cassiterite (tin dioxide) by PBEsol => effective mass of electrons 0.18 mₑ; vs experiment: electron mass 0.3 m_e (density-of-states)
CoPt2Pd5 (I4/mmm) by MACE-MPA-0 (machine-learned potential) (remark: without LO-TO splitting) => ω_max(Γ) 206 cm⁻¹
CsZn4P2As (P4/mmm) by MS0 (remark: doubtful: the gap is so narrow that the bands may be inverted) => hole effective mass (harmonic mean over directions) 0.295 mₑ
Sb2Ga2SSe5 (P-3m1), [11-20] axis strained uniaxially by +1% by HSE12s => calculated energy gap 0.00 eV
Sr2Ta2O7 (Cmc21), +3% biaxial strain in the (001) plane, other dimensions held by HSE06 => calculated lowest direct bandgap 4.266 eV; vs experiment: unstrained Sr2Ta2O7 (Cmcm): band gap 4.6 eV (powder)
K2CuAuC4 (P4/mmm) by PBEsol => Voigt–Reuss–Hill shear modulus 19.00 GPa, isotropic Young's modulus in the Voigt–Reuss–Hill (VRH) scheme 48.98 GPa, elastic stiffness constant C11 29.57 GPa, elastic stiffness constant C12 15.40 GPa, elastic stiffness constant C13 1.29 GPa
ScTiGeN (P-3m1) by SCAN+rVV10 => E_form -1.42 eV/atom
Cs2S5 (C2/m) by LDA => E_form -0.74 eV/atom
Au2As2SeS (Pc) by rev-vdW-DF2 => E_form -0.08 eV/atom
ordered Sr0.5Ca0.5N2 (C2) by PET-OMAD-S (machine-learned potential) => Voigt–Reuss–Hill shear modulus 29.77 GPa, isotropic Young's modulus in the Voigt–Reuss–Hill (VRH) scheme 77.80 GPa, ν_VRH 0.307, polycrystalline longitudinal sound velocity 5.358 km/s, polycrystalline transverse sound velocity 2.829 km/s, Debye characteristic temperature from elastic data 393.8 K
MgIr8 (I4/mmm) by GFN1-xTB (tight binding) => elastic stiffness constant C44 38.92 GPa, ν_VRH 0.359, polycrystalline longitudinal sound velocity 3.274 km/s, polycrystalline transverse sound velocity 1.535 km/s, Debye characteristic temperature from elastic data 206.3 K
delafossite LaCuO2 (R-3m), +3% biaxial strain in the (11-20) plane by vdW-DF => effective mass of electrons 0.76 mₑ
Ti4NO (I41md) by PBEsol+DMFT => largest paramagnetic-state d-shell local moment at long times 0.096 μB, largest instantaneous d-electron local moment 1.582 μB, QP mass enhancement 1.201
carbon dioxide (Pbcn) by optB88-vdW => volume 13.8 Å^3/atom; vs experiment: CO2 (Pa-3): volume 14.82 Å³/atom (150 K, diffraction)
SrYZn2Ga2 (P-3m1) by optB88-vdW => DOS near EF (about ±0.2 eV) 0.396 states/eV per atom
SrZn2YTe4 (P2/m) by r²SCAN => E_form -0.95 eV/atom
C8H8BrNS2 (P21) by r2SCAN+D3(BJ) => calculated energy gap 1.68 eV
Ag2Li2TiS4 (I-42m), -2% uniaxial strain along [001] by PBEsol => optical transition energy (median) 3.997 eV, energy difference ΔE with respect to the unstrained lattice 0.830 meV atom⁻¹, uniaxial stress (+ tensile, − compressive) -0.605 GPa
C9H5N (P-1), -0.75% isotropic strain within the (001) plane by r2SCAN+D3(BJ) (remark: doubtful) => effective mass of electrons 1.33 mₑ
Sr2MnGe2OS6 (P-421m), spins ferromagnetic by PBEsol => magnetization M 0.42 μB/atom
NO2 (P21/c) by LDA (remark: doubtful) => hole effective mass (harmonic mean over directions) 1.250 mₑ
Nb5Ni2 (I4/mmm) by MACE-MPA-0 (machine-learned potential) => Voigt–Reuss–Hill shear modulus 52.57 GPa, isotropic Young's modulus in the Voigt–Reuss–Hill (VRH) scheme 143.7 GPa, elastic stiffness constant C11 254.2 GPa, elastic stiffness constant C12 147.4 GPa, elastic stiffness constant C13 127.2 GPa, elastic stiffness constant C33 303.9 GPa
RbPbRhF6 (F-43m), under 6 GPa pressure by HSE06 => effective mass of electrons 0.74 mₑ
hexagonal mercuric oxide by TASK (remark: doubtful) => hole effective mass (harmonic mean over directions) 2.038 mₑ
Mn2P (P63/mmc) by PBEsol (remark: doubtful: it relaxed to a cell whose proportions differ from the given one's by over 8%) => elastic stiffness constant C33 468.2 GPa, elastic stiffness constant C44 157.9 GPa, ν_VRH 0.283, polycrystalline longitudinal sound velocity 7.418 km/s, polycrystalline transverse sound velocity 4.083 km/s, Debye characteristic temperature from elastic data 611.3 K
ReSnTeS2Se (Cm), -1.5% isotropic strain within the (010) plane by HISS => calculated energy gap 0.00 eV
W5Ta (P4/mmm), +2% isotropic strain within the (001) plane by r²SCAN => DOS near EF (about ±0.2 eV) 0.347 states/eV per atom, energy difference ΔE with respect to the unstrained lattice 19.60 meV atom⁻¹, mean in-plane stress σ∥ (positive = tensile) 9.683 GPa
In5AlP5As (P3m1) by r²SCAN => E_form -0.41 eV/atom
TaMo2Se2Te4 (P3m1) by SCAN (remark: doubtful: it includes the strain energy of another functional's geometry) => E_form -0.47 eV/atom
MnCoNi14 (Amm2), [010] axis strained uniaxially by -2.4% by HSE06 => calculated energy gap 0.00 eV
SrZrPI (R3m) by MS0 => mean Fermi velocity ⟨vF⟩ 1.612 10⁵ m/s
YCu2As2 (P-3m1) by MACE-MPA-0 (machine-learned potential) => Voigt–Reuss–Hill shear modulus 28.53 GPa, isotropic Young's modulus in the Voigt–Reuss–Hill (VRH) scheme 77.48 GPa, elastic stiffness constant C11 153.9 GPa, elastic stiffness constant C12 54.80 GPa, elastic stiffness constant C13 60.59 GPa, elastic stiffness constant C33 158.5 GPa